DFT results

Formula & Space group & Case & Theory & Remark & Result & lab value \\
\hline
Ba2SrMgSe2S2 & P2/m & superlattice period 2 + 2 & HSE06 hybrid DFT & - & calculated band-gap energy 2.73 eV & - \\
Nb6TeS & Pm-3 & 1 + 1 superlattice & GGA-PBEsol & - & DOS within ~0.4 eV of E_F 0.556 states/eV per atom & - \\
BaAg2ZnSi & Imm2 & - & HSE06 hybrid DFT & - & DOS within ~0.4 eV of E_F 0.284 states/eV per atom & - \\
Cu2CdGeSe2S2 & Fmm2 & superlattice period 1 + 1 & PET-OMAD-S (machine-learned potential) & - & Debye characteristic temperature from elastic data 258.4 K & - \\
Mo6AlPt & P-4m2 & 2 + 2 superlattice & PET-MAD-S 1.6 (machine-learned potential) & - & ΔE_f -0.20 eV/atom & - \\
MgCrN2 & P6_3/mmc & - & r²SCAN-L & - & mean atomic volume 8.6 Å3/atom & - \\
La2CoNi & P-6m2 & 2 + 2 superlattice & WC & doubtful: it includes the strain energy of another functional's geometry & ΔE_f -0.04 eV/atom & - \\
BaSrO4 & P-1 & 2 + 2 superlattice & evGW0@r²SCAN & doubtful: the cells may differ in a second way, such as a distortion that only some of them made, so their differences needn't come from the stated change & calculated band-gap energy 4.73 eV & - \\
TiNb & P-3m1 & superlattice period 2 + 2 & GGA-PBEsol & - & mean atomic volume 17.3 Å3/atom & - \\
AgCuGa2Se2Te2 & C2 & - & r2SCAN meta-GGA & - & mean atomic volume 26.1 Å3/atom & - \\
Rb2SrCaP2 & P-4m2 & - & SCAN & - & conduction-band effective mass 0.29 mₑ & - \\
BaN2 (barium diazenide) & C2/c & - & r2SCAN meta-GGA & - & mean atomic volume 18.4 Å3/atom & volume 18.39 Å³/atom (295 K, diffraction) \\
V6RhGa & Pm-3 & - & AM05 & - & DOS within ~0.4 eV of E_F 1.146 states/eV per atom & - \\
CsSbTe2 & R3m & - & GGA-PBEsol & - & conduction-band effective mass 0.14 mₑ & - \\
MgCuAgSnTe4 & P2 & superlattice period 2 + 2 & PET-MAD-S 1.6 (machine-learned potential) & - & shear modulus (VRH average) 14.39 GPa; isotropic Young's modulus in the Voigt–Reuss–Hill (VRH) scheme 38.80 GPa; isotropic Poisson ratio (VRH) 0.348; longitudinal sound velocity v_l (polycrystalline) 3.386 km s⁻¹; transverse wave speed c_T in a polycrystalline solid 1.635 km s⁻¹; Debye characteristic temperature from elastic data 172.7 K & - \\
UAsSe & P4/nmm & - & HSE06 hybrid DFT & - & DOS within ~0.4 eV of E_F 0.387 states/eV per atom; spin polarization around the Fermi energy 67.50 %; maximum atom-resolved spin moment 2.358 Bohr magnetons & ordered moment 1.5 μB (ZrSiS type, for U) \\